SrB₂PbSe₆ (R-3)
functional: r²SCAN
formation enthalpy: -0.53 eV atom⁻¹

Sc2N3 (P-3m1), on the lattice of U2N3
functional: DFT-LDA
remark: without LO-TO splitting
highest phonon wavenumber at q = 0 (without LO–TO splitting): 374 cm^-1

Bi2YInO6 (Pc), -1.2% biaxial strain in the (001) plane
functional: r²SCAN
atomic volume: 14.7 Å³/atom

SrSiO3 (Pm-3m), -1% biaxial strain in the (001) plane
functional: rSCAN
atomic volume: 9.7 Å³/atom
lab value: unstrained SrSiO3 (C2/c): volume = 14.92 Å³/atom (293 K, diffraction)